211 MAX phase V₂AlC, under biaxial strain of +1% in the (0001) plane / SCAN / theoretical band gap 0.00 eV [measured: unstrained V2AlC (MAX phase, P63/mmc): band gap 0 eV (a metal, no gap)]
HgSe (space group P3221) / GLLB-SC / CBM effective mass 0.60 m0 [measured: HgSe (zinc blende, F-43m): electron mass 0.03 m_e]
GeCTe₄ (space group Cc) / optB86b-vdW / theoretical minimum direct energy gap 0.504 eV
beta-NiMn / rSCAN / V/N 12.4 Å3/atom [measured: volume 13.23 Å³/atom (diffraction)]
W₃S₄Se₂, 2D form, both in-plane lattice constants changed by -1.2% / HSE06@PBE (remark: doubtful) / CBM depth below vacuum 3.00 eV
NaGaTe2 (space group I4/mcm), at 1 GPa / PBE (remark: doubtful: the gap is so narrow that the bands may be inverted) / CBM effective mass 0.21 m0
CoPtNi2Si4 (space group Pm), +1.2% biaxial strain in the (001) plane / SevenNet-0 (machine-learned potential) / V/N 12.9 Å3/atom
GeSi₃C₃Sn (space group P3m1) / CHGNet 0.3.0 (machine-learned potential) / V/N 14.0 Å3/atom
Ga₃TeSe₂ (space group Cm) / MACE-MPA-0+D3(BJ) (machine-learned potential) (remark: without LO-TO splitting) / maximum zone-center phonon frequency (no LO-TO splitting) 277 cm-1
Ga₃TeS₂, 2D form, +0.75% in-plane uniaxial strain perpendicular to the shortest lattice vector / HSE06@PBE / VBM depth below vacuum 6.06 eV
CsTlNb₂O₇ (space group P4/mmm), at 8 gigapascals / PBEsol / density of electronic states g(E) within roughly 0.4 eV on either side of the Fermi level 0.250 states/eV per atom
Sn2GeSiO8 (space group Cmm2), +3% biaxial strain in the (010) plane / HSE03 / theoretical band gap 2.06 eV
tetragonal AgI (space group P4/nmm) / GW (G0W0 from PBE) / theoretical band gap 2.13 eV [measured: AgI (phase not stated): band gap 2.9 eV (298 K, direct)]
Ti2NbVO8 (space group Immm), -2.4% biaxial strain in the (010) plane / PET-OMat-S (machine-learned potential) / strain energy per atom 22.59 meV/atom / average in-plane normal stress (+ tensile, − compressive) -14.41 GPa
marcasite RuP₂, uniaxial ε_[100] = +3%, ε⊥ = 0 / LDA (remark: without LO-TO splitting) / maximum zone-center phonon frequency (no LO-TO splitting) 495 cm-1
B₂PN (space group P-4m2), under biaxial strain of -2.4% in the (001) plane / PBEsol / lowest Γ-point phonon frequency excluding acoustic modes (imaginary reported as negative) 402.5 cm-1
BN (space group Fmm2) / LDA / V/N 8.8 Å3/atom [measured: BN (F-43m): volume 5.91 Å³/atom (diffraction)]
ordered AlSb₀.₂₅As₀.₇₅ (space group P-43m), under biaxial strain of -0.75% in the (001) plane / PBE / lowest Γ-point phonon frequency excluding acoustic modes (imaginary reported as negative) 81.54 cm-1
KAu₂Br₃ (space group Cmcm) / HSE06@PBE / theoretical minimum direct energy gap 3.510 eV
GeSSe (space group Pc) / LDA (remark: doubtful: it includes the strain energy of another functional's geometry) / E_f -0.29 eV atom⁻¹
CsLaS2 (space group R-3m), +3% biaxial strain in the (0001) plane / PET-OMAD-S (machine-learned potential) (remark: without LO-TO splitting) / maximum zone-center phonon frequency (no LO-TO splitting) 208 cm-1
Sn4Se5S3 (space group Cm), +1% uniaxial strain along [100], other dimensions held / HSE06@PBE / theoretical band gap 1.03 eV
ordered Cd₀.₅Hg₀.₅Te (space group P3m1), under biaxial strain of -1% in the (0001) plane / LDA / V/N 33.4 Å3/atom
InCuO (space group C2/c) / PBE+D3(BJ) / V/N 18.5 Å3/atom